formula & symmetry & theory & remark & result & experiment \\
\hline
CdSn3O4 & No. 99 & rVV10 & without LO-TO splitting & ω_max(Γ) 497 cm^-1 & - \\
TiSe & P63/mmc & rev-vdW-DF2 & - & DOS within ~0.2 eV of EF 0.623 states/eV per atom & - \\
3C-SiC & - & LDA & - & VRH Poisson's ratio 0.173; calculated Vickers hardness (empirical relation) 29.02 GPa; longitudinal acoustic velocity (polycrystalline average) 12.21 km/s; transverse acoustic velocity vT in polycrystalline form 7.675 km/s; Debye temperature derived from elastic moduli 1160 K & Poisson's ratio = 0.14 (3C (β)), Vickers hardness = 23 GPa (load 2 N), longitudinal speed of sound = 11.2 km/s (cubic), Debye temperature = 1200 K (3C); SiC (phase not stated): transverse speed of sound = 7.54 km/s (ceramic, armour-grade tile, density 3.152 g/cm3, ultrasonic) \\
ZnCd3S4 & P-43m & PBEsol & - & cell volume per atom 23.3 Å³/atom & - \\